Calculated properties

MACE-MPA-0+D3(BJ) (machine-learned potential) run on trigonal ordered GaTe0.5Se0.5 (P-3m1), -0.75% strain applied along the [1-100] axis finished: volume = 26.9 Å³/atom
WC run on monoclinic CoNiAl2 (P2/m) finished: density of states within about 0.2 eV of the Fermi level = 0.716 states/eV per atom, mean Fermi velocity = 3.381 10⁵ m/s, spin polarisation near the Fermi level = -30.59 %, largest spin moment on one atom = 0.589 μB
GFN1-xTB (tight binding) run on cubic InN (indium nitride) (F-43m), +2% strain applied along the [111] axis finished: volume = 17.6 Å³/atom; vs measured: unstrained InN (P63mc): volume 15.39 Å³/atom (diffraction)
r²SCAN run on monoclinic MoV3O8 (Cm), under 12 GPa finished: longest distance from Mo to its first shell of neighbours = 2.141 Å, change in volume = -5.510 %